Simulation summary

Task: estimate the PBE+D3(BJ) result for fluorite CaF2 (uniaxially strained by +0.5% along [001]).
Answer: theoretical Eg (direct) 7.476 eV
Experiment gives unstrained CaF2 (Fm-3m) a smallest direct gap of 12.1 eV (far-UV reflectance).

Q: What does DFT (PBE) give for GaAlNAs (No. 160)?
A: The mean atomic volume is 16.2 Å3/atom.